Computed values

formula  symmetry  system  method  result  expt.
CdI2-type SiS₂  -  -  r²SCAN+rVV10  net spin moment 0.00 μB/atom  -
NiF₂  Pbcn  -  r²SCAN+U  heat of formation -2.30 eV per atom  NiF2 (P42/mnm): formation enthalpy = -157.2 kcal/mol (298 K)
FeSc₂AlO₆  P31m  -  r²SCAN+U  energy gain ΔE of the spin-spiral (SS) state vs. the lowest collinear state 0.0 meV per magnetic atom; twist rate of the spin spiral 0 ° per nm; angular deviation δθ from collinearity for the nearest twisted spin pair in the magnetic spiral 0.00 deg  -
In₈SbAs₇  F-43m  -  r²SCAN+rVV10  average volume per atom 28.9 Å^3/atom  -
K₂Fe₂TiO₆  C222₁  transition: Néel  r²SCAN+U linear response, Monte Carlo  linear-response Néel temperature T_N 433 K  -
Cd₂CoO₄  Fddd  -  r2SCAN  G-modulus 30 GPa; modulus of elasticity in tension 83 GPa  -
TaRh  P4/mmm  -  r2SCAN  K_0 257 GPa  -
TiIn₂Sn  Pmma  -  r2SCAN  average volume per atom 22.5 Å^3/atom  -
InZrTaN₄  P4₁22  -  r2SCAN  lowest optical phonon frequency at Γ -50 cm^-1; frequency of the highest optical mode at q = 0 neglecting LO–TO splitting 763 cm^-1  -
MgV₅O₁₂  P1  -  HSE06  heat of formation -2.54 eV per atom  -
In₅AsP₄  P2₁  -  r²SCAN+rVV10  net spin moment 0.00 μB/atom  -
Ru₂FeSi  Fm-3m  -  r2SCAN  largest site-resolved magnetic moment 3.21 Bohr magnetons; J_s 0.94 T; spin polarization ratio at the Fermi energy (absolute value) 80 %; ferromagnetic stabilization energy relative to the lowest competing magnetic order 107 meV per magnetic atom  ordered moment = 3.7 μB (Heusler, L21/B2, for Fe, 4.2 K)
BaFeCo8Si4  I4/mcm  -  r2SCAN  largest site-resolved magnetic moment 2.63 Bohr magnetons; J_s 0.77 T; spin polarization ratio at the Fermi energy (absolute value) 37 %; ferromagnetic stabilization energy relative to the lowest competing magnetic order 26 meV per magnetic atom  -
SrSb₂Te₄  P2₁/m  -  r2SCAN  average volume per atom 39.1 Å^3/atom  -
Ni3SnO5  C2/c  -  r²SCAN+U+rVV10  average volume per atom 10.6 Å^3/atom  -
TlYNbO₂  Cm  -  r2SCAN  heat of formation -2.25 eV per atom  -
GaPO₄  I4₁  -  r2SCAN  calculated band-gap energy 4.28 eV  GaPO4 (P3121): band gap = 7.1 eV
Ag₂MgSnS₄  P-42m  -  AFQMC on cohesion (with the RPA's size correction)  AFQMC cohesive energy 3.52 eV per atom; correlation fraction of the cohesive energy (E_coh^corr/E_coh) 42 %  -
TiTaS6  P-1  (001) surface  r2SCAN  surface energy γ 0.04 J/m2  -
alpha-Sb₂O₃  -  (1 1 1) surface  r2SCAN  surface energy γ 0.10 J/m2  -
BiInO3  P-1  (111) surface  r2SCAN  surface energy γ 0.75 J/m2  -
anatase HfO₂  -  -  r²SCAN+U  average volume per atom 14.0 Å^3/atom  HfO2 (P21/c): volume = 11.53 Å³/atom (diffraction)
FePd₆Au  Fm-3m  (1 0 0) surface  r2SCAN  surface energy γ 1.62 J/m2  -
Co₂Ni₃In  Cmmm  -  r2SCAN  average volume per atom 12.1 Å^3/atom  -
Mn₂Rh₂S₅  Pbcn  -  r²SCAN+rVV10  average volume per atom 17.6 Å^3/atom  -
MnAl₄N₅  I-4  -  r2SCAN  heat of formation -1.28 eV per atom  -
MgCO₃·5H₂O  P-1  -  the RPA on the volume (on r²SCAN's orbitals)  volume in the random-phase approximation 8.14 Å^3/atom  -
CoMnSe₃  Pmn2₁  -  r²SCAN+rVV10  heat of formation -0.55 eV per atom  -
FeSO4·5H2O  P-1  -  r²SCAN+rVV10  density 2.28 g/cm3; energy above the lowest-energy combination of other phases 8 meV atom⁻¹; E_coh per atom 3.92 eV per atom  density = 2.2 g/cm³ (triclinic)
Mn2Ni3Si3  Cmcm  no spin  r2SCAN  average volume per atom 10.9 Å^3/atom  -
Sn5C  P-3m1  -  r2SCAN  density 5.15 g/cm3; energy above the lowest-energy combination of other phases 58 meV atom⁻¹; E_coh per atom 3.93 eV per atom; electronic DOS g(E_F) 0.07 per eV per atom  -
BiAlO4  I41md  -  r2SCAN  net spin moment 0.00 μB/atom  -